DFT results

BiTe2Br4 in P-1 by r2SCAN+rVV10 => enthalpy of formation -0.53 eV per atom
SbAsCl3F5 in P21/m by r2SCAN+D4 => calculated energy band gap 3.83 eV
vacancy-ordered double perovskite Cs2WCl6 in Fm-3m by PBE => largest local moment 1.16 Bohr magnetons, μ_0M_s 0.08 T, abs((N_↑ − N_↓)/(N_↑ + N_↓)) at EF 100 %, energy change from FM to the most stable non-FM ordering 12 meV per magnetic atom
Rb3NaMo2O8 in P-3m1 by HSE06 => calculated energy band gap 6.28 eV [measured: optical gap = 4.84 eV (UV-vis-NIR diffuse reflectance edge)]